NiPbBO₄ (Ccc2) | PBE+U | volume 15 A^3/atom
antiperovskite AlCo₃C | DFT-PBE (remark: doubtful) | density of states within about 0.2 eV of the Fermi energy 0.519 states/eV per atom
Ge₂SeTe, two-dimensional (2D) nanosheet, uniaxial strain εyy = +2%, y in-plane and ⊥ shortest lattice vector | r2SCAN+rVV10 | electron affinity χ 3.6 eV
β-Cu2HgI4 (I-42m) | DFT-r2SCAN | E_form -0.4 eV/atom
L12 Ga₃Lu | MACE-MPA-0 (machine-learned potential) (remark: without LO-TO splitting) | highest phonon wavenumber at q = 0 (without LO–TO splitting) 173 cm^-1
GeSnSeTe (P4/mmm) | PET-MAD-S 1.6 (machine-learned potential) | C44 16.09 GPa | Poisson's ratio (Voigt–Reuss–Hill average) 0.246 | vL (polycrystal) 3.736 km/s | aggregate shear-wave velocity VS 2.168 km/s | elastic Debye temperature θD 237.9 K
AlBN2 (Pmmn) | rev-vdW-DF2 | volume 9 A^3/atom
Ba2SrTi3O9 (P4mm), +0.8% biaxial strain in the (001) plane | DFT-PBEsol | volume 12 A^3/atom
HfSeTe, two-dimensional (2D) nanosheet | DFT-HSE06 (remark: doubtful) | E_vac − E_VBM 5.8 eV
Al₄AgRhRu₂ (R-3m) | DFT (LDA) | volume 13 A^3/atom
Al₃In₂P₂As₃ (R3m), external pressure of 2 GPa | DFT-r2SCAN | volume 23 A^3/atom
Ni₆FeMn (P4/mmm) | DFT-PBEsol (remark: doubtful: it includes the strain energy of another functional's geometry) | E_form -0.1 eV/atom
Co₁₂FeMn₃ (P4/mmm) | DFT (LDA) | crystal density 9.861 g/cm^3 | average nearest-neighbour interatomic distance 2.389 Å | lattice constant a 3.393 Å | cell parameter along the c axis 13.57 Å | average distance from the Co site to its 12 nearest neighbors 2.399 Å
Ga6AlP2As5 (R3m), -2% uniaxial strain along [0001] | DFT (LDA) | me* 0.07 mₑ
Ti₂ZnNiO₆ (R3), -3% axial strain in the [1-100] direction | r2SCAN0 | largest on-site spin moment 1.750 μB
AlGaSc₂Se₆ (Cm) | DFT-r2SCAN | me* 0.33 mₑ
Cu₃AgCo₄ (I4/mmm), +0.8% axial strain in the [001] direction | DFT (LDA) | density of states within about 0.2 eV of the Fermi energy 1.051 states/eV per atom | spin polarisation near the Fermi level -72.99 % | largest on-site spin moment 1.751 μB
27R-SiC (R3m), +0.8% uniaxial strain along [11-20] | DFT-PBEsol | volume 10 A^3/atom [expt.: unstrained SiC (27-layer polytype, R3m): volume = 10.34 Å³/atom (diffraction)]
δ-TiN, -1% axial strain in the [001] direction | DFT-PBEsol | minimum optical phonon frequency ω_min at the Γ point (imaginary modes negative) 530.3 cm^-1
antifluorite ReK₂Br₆ | DFT-r2SCAN (remark: not the ground state) | volume 32 A^3/atom [expt.: volume = 31.65 Å³/atom (diffraction)]
Ga6NP5 (C222), +1.2% biaxial strain in the (001) plane | HSE06@PBE | calculated Eg^dir 1.427 eV
MnPd (C2/m), at 12 GPa | DFT-PBE | total magnetic moment per atom 0.0 Bohr magnetons per atom
YSc2Ga2N5 (R-3m) | WC | calculated Eg^dir 1.524 eV
SnGe₃Se₄ (Pm), -0.75% axial strain in the [010] direction | DFT (LDA) | calculated electronic band gap 0.2 eV
TiHfSrBaO₆ (Pmmm) | DFT-r2SCAN | orientationally averaged effective hole mass (harmonic average) 1.234 mₑ
Na4Zn4AsP3 (P-43m) | DFT-PBEsol (remark: doubtful: it includes the strain energy of another functional's geometry) | E_form -0.2 eV/atom
ScHfB₂ (Pmc2₁), in the HfTiB₂ lattice | DFT-PBE | density of states within about 0.2 eV of the Fermi energy 0.640 states/eV per atom
chalcopyrite TlCuSe₂, +0.75% equibiaxial strain in (001) | PBE+D3(BJ) | energy difference ΔE with respect to the unstrained lattice 0.553 meV/atom | mean biaxial stress (tension positive) 0.346 GPa
pyrite-type HAlO₂, +0.8% axial strain in the [001] direction | HSE06@PBE | calculated electronic band gap 7.3 eV
MnVAsSb (P3m1) | DFT-PBEsol | lattice constant a 3.639 Å | cell parameter along the c axis 5.938 Å | crystal density 7.377 g/cm^3 | average nearest-neighbour interatomic distance 2.519 Å | shortest Sb–neighbor distance in the first coordination shell 2.622 Å | maximum first-shell Sb–neighbour separation r_max 2.693 Å
AlInO₃ (R3c) | MS2 (remark: doubtful: it includes the strain energy of another functional's geometry) | E_form -2.5 eV/atom
GaAgPtLi (F-43m) | DFT-PBE (remark: without LO-TO splitting) | highest phonon wavenumber at q = 0 (without LO–TO splitting) 331 cm^-1